CuGaO$_2$ in Cmcm; r²SCAN; average volume per atom 11.0 Å³ per atom; vs measured: CuGaO2 (R-3m): volume 11.32 Å³/atom (diffraction)
YbFe$_2$Ge$_2$(100) slab in I4/mmm, 3.9 Å film; r²SCAN (remark: doubtful: it includes the strain energy of another functional's geometry); specific surface energy 1.41 J/m2
W2Ir5Pt in Amm2, Ag substituting for Ir (site 2 of 3), 1 in 20; AM05 (remark: doubtful: it includes the strain energy of another functional's geometry); ΔE$_{sub}$ 1.90 eV
CuSnSbSe$_3$(010) slab in P2$_1$/m, 10.0 Å film; HISS; ionization energy 5.37 eV
tetragonal CaCl$_2$(101) slab, 10.4 Å film; PBEsol; electron affinity 2.09 eV
BaYMn$_4$P$_4$ in P4/mmm, neutral phosphorus monovacancy (4-fold site), 40-atom cell, from the pure elements; PBEsol; defect formation enthalpy ΔH$_f$ 4.09 eV
CoCr$_2$Te$_4$, thin film exposing the (001) face, about 12 Å thick (on the ordered crystal's own axes), with S for the outermost Te; r²SCAN; work function φ 4.98 eV
ordered Zr$_{0.5}$Ti$_{0.5}$N in P4mm, neutral zirconium on the titanium site (site 3 of 3), 48-atom cell; HISS; N(E) within ~0.4 eV of E$_F$ 0.306 states/eV per atom